DFT results

1. AgRbCsSb (space group Ama2, no. 40), +1.5% (001) biaxial strain: evGW@r2SCAN computed bandgap 2.30 eV
2. VKCl₆ (space group F4̄3m, no. 216): r2SCAN (remark: doubtful) hole effective mass (harmonic mean over directions) 1.606 m_e
3. Bi2SSe2 (space group R-3m): M06-SX computed bandgap 1.04 eV
4. TiZr₂HfO₈ (space group I4̄2m, no. 121): GW (G0W0@r2SCAN) computed bandgap 5.57 eV
5. CoTi₂ (space group I4/mmm, no. 139), under an applied pressure of 8 GPa: r2SCAN average volume per atom 13.7 Å³ per atom; vs experiment: CoTi2 (Fd-3m) at ambient pressure: volume = 12.70 Å³/atom (diffraction)
6. IrRu₃Hf₂Y₂ (space group I4mm, no. 107): OFR2 (remark: doubtful: it includes the strain energy of another functional's geometry) mixing enthalpy with respect to P4/mmm YHfIr₂ and P4/mmm YHfRu₂ -32.31 meV/atom
7. InB₃N₄ (space group P4̄3m, no. 215): PBEsol VRH shear modulus G 151.0 GPa, E_VRH 383.5 GPa, maximum phonon frequency at Γ (simulation cell) 991.7 cm-1, mixing enthalpy with respect to F4̄3m BN and F4̄3m InN 700.7 meV/atom, VRH Poisson's ratio 0.270, estimated Vickers hardness (empirical correlation) 22.80 GPa
8. ZnAs₂ (space group Pna2₁, no. 33), lattice parameters set to ZnP₂ values: HSE06 lowest zone-center optical phonon frequency (negative if imaginary) 40.71 cm-1
9. Zn₃NaKO₄ (space group Cm, no. 8): MACE-MPA-0 (machine-learned potential) bulk elastic modulus 73 GPa
10. Cd₃STe₂ (space group Imm2, no. 44), -2% (001) biaxial strain: HSE06 lowest zone-center optical phonon frequency (negative if imaginary) 36.68 cm-1
11. InTa₃B (space group Pm3̄m, no. 221), lattice parameters set to Zr₃InB values: HSE06 density of states within about 0.2 eV of the Fermi energy 1.091 states/eV per atom
12. Sb4Se2S (space group R-3m), at 1.5 GPa: LDA lowest zone-center optical phonon frequency (negative if imaginary) 46.40 cm-1
13. SnAgKF₆ (space group P312, no. 149): HSE06 computed lowest direct bandgap 4.517 eV
14. Ru2AlSi (space group Fm-3m), +0.5% uniaxial strain along [110]: PET-OMat-S (machine-learned potential) lowest zone-center optical phonon frequency (negative if imaginary) 184.1 cm-1
15. NiCoLaAs₂ (space group I4̄m2, no. 119): optB86b-vdW average volume per atom 17.1 Å³ per atom
16. ZnCdMgS₃ (space group Imm2, no. 44): r2SCAN average volume per atom 22.4 Å³ per atom